Calculated properties

formula & symmetry & system & functional & remark & result & experiment \\
\hline
Sc4P3Te & P63/mmc & S substituting for P (site 1 of 2), 1 in 18 & HSE06 hybrid DFT & - & substitution energy -0.89 eV & - \\
δ-Al3Ni2 & - & - & PBEsol+DMFT & - & largest paramagnetic-state d-shell local moment at long times 0.034 μ_B; largest equal-time local magnetic moment of any d shell 0.937 μ_B & - \\
AgCuZnSnSe4 & I-4 & Hf replacing Sn, 1/4 substitution & r2SCAN meta-GGA & - & a 5.839 Å; lattice constant c 11.54 Å; average of the 4 shortest interatomic distances from the doping site 2.533 Å; change in average atomic volume -0.283 % & - \\
RbGdO2 & R-3m & - & GGA-PBEsol & - & theoretical energy band gap 2.83 eV & - \\
LaAu2GaSn & P4/nmm & - & MACE-MPA-0 (machine-learned potential) & - & enthalpy of formation -0.67 eV atom⁻¹ & - \\
NaLi2InF6 & R3 & Zn replacing Li (site 1 of 2), 1/8 substitution & HSE06 hybrid DFT & - & substitution energy 4.40 eV & - \\
Hf2SnS6 & - & neutral vacancy on the Hf sublattice in a sheet, 36-atom host supercell & r2SCAN+D3(BJ)-ATM & - & ionisation energy 6.73 eV & - \\
Nb5WGa2 & P-4m2 & - & r2SCAN meta-GGA & - & crystal density 9.719 g/cm³; mean nearest-neighbour (NN) spacing 2.600 Å; a 5.092 Å; lattice constant c 5.192 Å; avg. distance from W to its 14 NNs 2.960 Å; avg. distance from Nb to its 14 NNs 2.982 Å & - \\
RuIr4 & R-3m & - & PET-OMAD-S (machine-learned potential) & - & elastic stiffness c44 238.2 GPa; Poisson's ratio (Voigt–Reuss–Hill average) 0.221; longitudinal sound velocity v_l (polycrystalline) 5.864 km/s; polycrystalline shear wave velocity 3.508 km/s; Debye characteristic temperature from elastic data 480.7 K & - \\
ordered chalcopyrite ZnSnP2 & - & Ta replacing Zn, 1/8 substitution & GGA-PBEsol & - & substitution energy 1.88 eV & - \\
Mn3AuN & Pm-3m & - & r2SCAN+rVV10 & not the ground state & electronic density of states near the Fermi level (within about 0.4 eV) 0.257 states/eV per atom; spin polarisation in the vicinity of the Fermi level -13.06 %; highest spin magnetic moment among all atomic sites 3.437 μ_B & - \\
Hf5Fe4Pd & P4/mmm & (101)-oriented surface, 12.1 Å thin film & HLE17 & - & workfunction 4.08 eV & - \\
AgAl & C2/m & (100) surface, 8.2 Å film & r2SCAN+D3(BJ)+SOC & - & theoretical energy band gap 0.00 eV & - \\
Ba2HgSb2 & Cmc21 & neutral Sb vacancy (6-fold site), 30-atom cell, from the pure elements & r2SCAN meta-GGA & doubtful & formation enthalpy 1.64 eV & - \\
CsRbAg6Te2S2 & Cm & - & r2SCAN meta-GGA & - & mean atomic volume 34.1 Å³/atom & - \\
Na3LiNpO5 & Cm & - & HISS & doubtful & effective mass of electrons 3.58 m_0 & - \\
PdAl & P2_13 & Ni replacing Al, 1/16 substitution & HSE06 hybrid DFT & - & substitution energy 2.47 eV & - \\
BeZn3S4 & P-43m & - & OFR2 & - & orientationally averaged effective hole mass (harmonic average) 0.472 m_0 & - \\
CuP2BiSe6 & R-3 & two-dimensional crystal, 2 monolayers & HSEsol & - & theoretical energy band gap 2.15 eV & bulk CuP2BiSe6 (P-31c): band gap = 1.2 eV (powder, 295 K, diffuse reflectance) \\
Pd2O3 & Cmmm & neutral native Pd interstitial, 30-atom host supercell, Pd-rich regime & GGA-PBEsol & doubtful: two programs disagree under PBEsol & formation enthalpy 2.76 eV & - \\
BaCuSbSe3 & P2_1/m & - & r2SCAN meta-GGA & - & mean atomic volume 27.4 Å³/atom & - \\
RuRh5Pd2 & I4/mmm & neutral vacancy on the Rh sublattice (next to 8 Rh and 4 Ru), 32-atom host supercell & r2SCAN meta-GGA & - & electronic density of states near the Fermi level (within about 0.4 eV) 1.349 states/eV per atom & - \\
CrCo8 & I4/mmm & Fe replacing Co (next to 11 Co and 1 Cr), 1/24 substitution & r2SCAN meta-GGA & - & a 7.518 Å; lattice constant c 3.527 Å; average of the 12 shortest interatomic distances from the doping site 2.504 Å; change in average atomic volume 0.352 % & - \\
Pd4Cu3In2 & C2/m & neutral Cu-on-Pd antisite (next to 6 Cu, 3 In and 3 Pd), 36-atom cell & optB88-vdW & - & electronic density of states near the Fermi level (within about 0.4 eV) 0.339 states/eV per atom & - \\
monoclinic InTaO4 & - & Re replacing Ta, 1/4 substitution & r2SCAN meta-GGA & - & total spin moment m_s of the cell 2 μ_B & - \\
B7P2As3Sb2 & R3m & C replacing B (next to 1 As and 3 P), 1/28 substitution & MACE-MPA-0 (machine-learned potential) & - & substitution energy 2.12 eV & - \\
CaIr2Ge2 & I4/mmm & - & DFT-LDA & - & electronic density of states near the Fermi level (within about 0.4 eV) 0.304 states/eV per atom & - \\
Ge4C & C2/m & (110)-oriented surface, 3.6 Å thin film & AM05 & doubtful & workfunction 4.52 eV & - \\
Pd8InGa2 & Immm & - & GGA-PBEsol & - & bulk modulus B 168 GPa & - \\
Cs2LiSb & Cmcm & (010)-oriented surface, 21.8 Å thin film & PET-OMat-S (machine-learned potential) & - & γ_surf 0.30 J/m^2 & - \\
TiW2CrN2 & P4mm & (110) surface, 4.2 Å film & r2SCAN meta-GGA & - & γ_surf 2.22 J/m^2 & - \\
TaO2F & Imma & - & SCAN & - & theoretical largest eigenvalue gap in the neighborhood of the Fermi level 2.939 eV; theoretical electronic gap between occupied and empty levels 2.939 eV & TaO2F (Pm-3m): optical gap = 4.1 eV (powder, diffuse reflectance) \\